First-principles data

We ran r2SCANh on Ti16MgSr7Ba8O48 (space group I4/mmm) and found that its net magnetic moment is 0.00 μB/atom.

We ran hybrid DFT (HSE06) on CuPS (space group Pnma) and found that its calculated band gap is 0.55 eV.

When the (101) facet of CrAl6Lu17O36 (space group P1) is calculated with DFT (r2SCAN) (remark: may be polar), the surface energy is 1.80 J/m2.

We ran DFT (r2SCAN) on LaZr4N5 (space group I4/m) and found that its calculated band gap is 0.00 eV.

We ran DFT (r2SCAN) on InCd2LiS4 (space group Cm) and found that its energy of the cheapest swap of two unlike atoms is 0.01 eV.

When Ir3Mo (space group Pm-3m) is calculated with DFT (r2SCAN), the calculated band gap is 0.00 eV.

When HfSi (space group Fm-3m) is calculated with a learned potential, on a structure that the potential relaxed and DFT didn't, the volume by a learned potential, on a structure that it relaxed and DFT didn't is 18.94 Å³ per atom, the formation energy by a learned potential, on a structure that it relaxed and DFT didn't is -0.597 eV per atom and the energy above rivals by a learned potential, on a structure that it relaxed and DFT didn't is 259 meV per atom. Experiment gives HfSi (Pnma) a volume of 16.97 Å³/atom (diffraction) and a formation enthalpy of -34 kcal/mol, or -0.737 eV/atom (298 K, listed as formation energy).

When BiSn16Mg16P31 (space group C2) is calculated with r2SCANh, the calculated band gap with spin-orbit coupling is 1.91 eV, the density is 3.57 g/cm³ and the energy above competing phases is 14 meV/atom.

When Hf5N2 (space group C2/c) is calculated with DFT-PBEsol, the net magnetic moment is 0.00 μB/atom.

We ran DFT (r2SCAN) on RuLa2Ba (space group Pmmn) and found that its formation energy is -0.20 eV/atom.

We ran hybrid DFT (HSE06) on BeCdSn2P4 (space group I-42m) and found that its calculated band gap is 1.34 eV.

We ran r2SCAN+rVV10 on CdAg2SiS4 (space group I-4) and found that its elongation of the equilibrium shape is 1.2, its flatness of the equilibrium shape is 1, its share of the equilibrium shape on its main form of face is 76 %, its mean surface energy of the equilibrium shape is 0.56 J/m², its formation energy of a 5 nm particle is -0.457 eV per atom and its sphericity of the equilibrium shape is 0.91.